Formula, Space group, System, Functional, Remark, Result, experiment
rock-salt VC, Fm-3m, -, GFN1-xTB (tight binding), -, incompressibility 213 GPa, -
MoSeTe, -, sheet, DFT-PBEsol, doubtful, EA 4.1 eV, -
ZrSi2N4, Pm, -1.2% uniaxial strain along [010], DFT (LDA), "doubtful: the k-points may have missed a band edge, or a crossing of bands", electron band mass 1.09 m₀, -
gamma-Ge3N4, Fd-3m, -, DFT-PBE, -, polycrystalline Poisson's ratio ν (Hill average) 0.202; calculated Vickers hardness (empirical relation) 23.82 GPa; longitudinal wave velocity of the polycrystalline aggregate 8.170 km s⁻¹; polycrystalline shear wave velocity 4.991 km s⁻¹; Debye temperature (elastic) 755.1 K, Vickers hardness 28 GPa (load 1 N)
antifluorite Be₂C, -, -, DFT-HSE06, -, calculated Eg^dir 5.158 eV, -
MnCu2Ti2F14, Cm, -, DFT-r2SCAN, -, magnetic moment 0.3 μB per atom, -
Ni₂Pt₃Fe₅, P2/m, -, DFT (LDA), doubtful, ΔHf -0.1 eV atom⁻¹, -
zinc-blende ZnSe, F-43m, -, DFT-PBEsol, -, calculated Eg^dir 1.226 eV, band gap 2.69 eV (direct)
IrCo₂, I4/mmm, at a pressure of 2.5 GPa, CHGNet 0.3.0 (machine-learned potential), -, volume per atom 12 Å3/atom, -
γ′-Fe₄N, Pm-3m, spin-paired calculation, DFT-PBE, -, "near-Fermi-level density of states (DOS, window half-width ≈ 0.4 eV) 2.112 states/eV per atom; energy relative to the ferromagnetically initialized state 369.8 meV per Fe atom", -
TaTiGe₂, Pmm2, "biaxial ε∥ = +1%, (100) plane", DFT-PBEsol, -, volume per atom 16 Å3/atom, -
Co₉Mg₅As₇, P-6, -, DFT-r2SCAN, doubtful: it includes the strain energy of another functional's geometry, ΔHf -0.3 eV atom⁻¹, -
TiZrCN, P4/mmm, -, DFT-PBEsol, -, "near-Fermi-level density of states (DOS, window half-width ≈ 0.2 eV) 0.321 states/eV per atom; average Fermi velocity 6.230 10⁵ m/s", -
PbAl2SnO6, P4/mmm, -, MACE-MPA-0 (machine-learned potential), without LO-TO splitting, highest Γ-point phonon frequency 679 cm-1, -
NiCoGeSi, P2₁, uniaxially strained by +2.4% along [010], DFT-PBE, -, volume per atom 12 Å3/atom, -
wurtzite GaN, P63mc, -, DFT-PBE, -, calculated band-gap energy 1.7 eV, band gap 3.5 eV (wurtzite)
cubic GeSe, -, "biaxial ε∥ = -1.5%, (001) plane", MACE-MPA-0 (machine-learned potential), -, volume per atom 22 Å3/atom, unstrained GeSe (Pnma): volume 22.91 Å³/atom (diffraction)
SrHfO3, Imma, -, PET-MAD-S 1.6 (machine-learned potential), -, volume per atom 14 Å3/atom, -
rock-salt MgSe, Fm-3m, -, DFT-PBEsol, -, energy relative to zinc blende -50.15 meV per atom, -
Ti₂BiLaO₆, P4/mmm, -, DFT-r2SCAN, doubtful: it includes the strain energy of another functional's geometry, ΔHf -2.8 eV atom⁻¹, -
SbGaSe₂Te, R3m, -, PET-MAD-S 1.6+D3(BJ) (machine-learned potential), -, volume per atom 26 Å3/atom, -
4H diamond (C), -, uniaxially strained by +1.6% along [0001], DFT-PBEsol, -, frequency of the lowest Γ-point optical mode (negative values denote imaginary frequencies) 386.6 cm-1; ε∞ (isotropic average) 5.906; long-wavelength index of refraction (isotropic average) 2.430; birefringence (ne − no) 0.087, "unstrained C (diamond, Fd-3m): electronic permittivity 5.7 (from n squared), refractive index 2.4 (optical); unstrained C (graphite, P63/mmc): size of the birefringence 0.5 (single crystal)"
AuPt, R-3m, -, DFT-PBEsol, -, "near-Fermi-level density of states (DOS, window half-width ≈ 0.2 eV) 0.591 states/eV per atom; average Fermi velocity 6.273 10⁵ m/s", -
NiPtRu₂, P3m1, -, SevenNet-0 (machine-learned potential), -, elastic tensor component C44 54.21 GPa; polycrystalline Poisson's ratio ν (Hill average) 0.400; longitudinal wave velocity of the polycrystalline aggregate 5.260 km s⁻¹; polycrystalline shear wave velocity 2.145 km s⁻¹; Debye temperature (elastic) 303.7 K, -
Al₇CuRu₈, I4/mmm, -, DFT-r2SCAN, -, volume per atom 13 Å3/atom, -
Hf₂SrBaO₆, P4/mmm, -, rSCAN, -, electron band mass 0.48 m₀, -
HfSiO₄, F-43m, -, PET-OMat-S (machine-learned potential), -, incompressibility 108 GPa, -
K₃Sb₂Cl₉, P321, "biaxial ε∥ = +3%, (0001) plane", DFT-PBEsol, -, volume per atom 33 Å3/atom, -
TaYO₄, P-4m2, at a pressure of 6 GPa, revTPSS, -, volume per atom 11 Å3/atom, TaYO4 (P2/c) at ambient pressure: volume 12.22 Å³/atom (diffraction)
InScO₃, R32, "+2% biaxial strain parallel to (0001), zero out-of-plane strain", DFT-PBE, -, strain energy 11.87 meV per atom; mean biaxial stress (tension positive) 7.535 GPa, -
PtMn, Pm-3m, -, DFT-PBEsol, not the ground state, volume per atom 15 Å3/atom, PtMn (P4/mmm): volume 14.66 Å³/atom (diffraction)
SiO₂, C222₁, "biaxial ε∥ = -1.5%, (100) plane", MACE-MPA-0 (machine-learned potential), -, volume per atom 15 Å3/atom, unstrained SiO2 (C2221): volume 15.08 Å³/atom (diffraction)